| compound | space group | system | functional | remark | result | experiment |
|---|---|---|---|---|---|---|
| Ba2LaRuO6 | R-3 | neutral La-on-Ba antisite, 30-atom cell | HSE06 | not the ground state; doubtful | calculated largest eigenvalue gap in the neighborhood of the Fermi level 1.027 eV | - |
| Ta3Mo3C4N2 | P2 | - | OFR2 | - | N(E) within ~0.4 eV of E_F 0.349 states/eV per atom | - |
| diyttrium carbide electride(11-20) | - | film 7.1 angstroms in thickness | r2SCAN | - | E_surf 1.34 J m-2 | - |
| InPt9Sn2 | P4/mmm | Al(Pt) center (site 3 of 4), substituted fraction x = 1/36 | vdW-DF2 | - | N(E) within ~0.4 eV of E_F 0.350 states/eV per atom | - |
| Cd4HgSeTe4 | I-4 | P(Te) center, substituted fraction x = 1/12 | PET-OMAD-S (machine-learned potential) | - | substitutional energy 1.02 eV | - |
| MnBiNbO5 | P1 | Sb substituting for Bi, 1 in 4 | HSE06 | - | calculated largest eigenvalue gap in the neighborhood of the Fermi level 3.915 eV; calculated electronic gap between occupied and empty levels 3.915 eV; cell spin magnetic moment 0.000 Bohr magnetons; maximum site-projected spin moment 4.385 Bohr magnetons | - |
| O4PbTi | I4_1md | - | DD-RSH-CAM | - | calculated largest eigenvalue gap in the neighborhood of the Fermi level 3.136 eV; calculated electronic gap between occupied and empty levels 3.136 eV | - |
| CdZn7S6Te2 | P3m1 | neutral S vacancy (site 3 of 6), 48-atom cell | HSE03 | - | calculated largest eigenvalue gap in the neighborhood of the Fermi level 1.118 eV; calculated electronic gap between occupied and empty levels 1.118 eV | - |
| NbW3Se5Te3 | Cm | - | r2SCAN+rVV10 | - | cell length a 27.53 Å; unit-cell edge length b 3.428 Å; cell length c 5.942 Å | - |
| CdZn4Te5 | I-4 | (100) surface, 14.6 Å film | HISS+SOC | - | calculated E_g^dir 2.215 eV | - |
| Al2Sn4Sr3 | C2/m | In(Al) center, substituted fraction x = 1/6 | PBEsol | - | N(E) within ~0.4 eV of E_F 0.266 states/eV per atom | - |
| Fe9MnPt2 | P4/mmm | Ru(Fe) center (site 3 of 4), substituted fraction x = 1/36 | PBEsol | doubtful | cell length a 3.585 Å; cell length c 10.87 Å; average bond length at the dopant site (12 nearest neighbors) 2.526 Å; change in cell volume per atom 0.803 % | - |
| AlFeGe | P4_2/mmc | Co(Fe) center, substituted fraction x = 1/8 | PBEsol | - | substitutional energy -0.21 eV | - |
| Na2O3U(010) | C2/m | film 5.1 angstroms in thickness | PBEsol | - | nearest-neighbor distance averaged over all atoms 2.151 Å; separation of the film's two opposite outermost atomic planes 3.374 Å; shortest interatomic distance 1.918 Å | - |
| AgGaSr2(110) | P4/mmm | film 13.5 angstroms in thickness | HSE06 | - | calculated band gap 0.00 eV | - |
| AuMgPtSc | F-43m | Cd(Au) center, substituted fraction x = 1/16 | HSE06 | - | N(E) within ~0.4 eV of E_F 0.407 states/eV per atom | - |
| titanium monoselenide | Pnma | - | mTASK | - | N(E) within ~0.2 eV of E_F 0.451 states/eV per atom | - |
| BaPtBiO6 | P312 | neutral Cu interstitial, 27-atom cell | r2SCAN+D3(BJ)-ATM | - | N(E) within ~0.4 eV of E_F 0.252 states/eV per atom | - |
| iridium trifluoride | R-3c | - | r2SCAN | - | volume 12.1 Å³ per atom | volume 12.13 Å³/atom (diffraction) |
| CsAg3Se2 | C2/m | - | CHGNet 0.3.0 (machine-learned potential) | - | volume 27.5 Å³ per atom | volume 26.02 Å³/atom (diffraction) |
| AuO3Ra2 | - | film with its surfaces parallel to the (001) planes, ~13 Å thick, indexed on the ordered crystal's axes, outermost Ra replaced by Sr | PBEsol | - | N(E) within ~0.2 eV of E_F 0.069 states/eV per atom | - |
| RuW8 | I4/mmm | - | LDA | doubtful: it includes the strain energy of another functional's geometry | formation enthalpy 0.11 eV atom⁻¹ | - |
| AgMg5Rh | P4/mmm | - | optB88-vdW | - | N(E) within ~0.4 eV of E_F 0.409 states/eV per atom | - |
| CsZnInCl6 | P312 | (11-20) surface, 12.9 Å film | r2SCAN | - | E_vac − E_VBM 7.58 eV | - |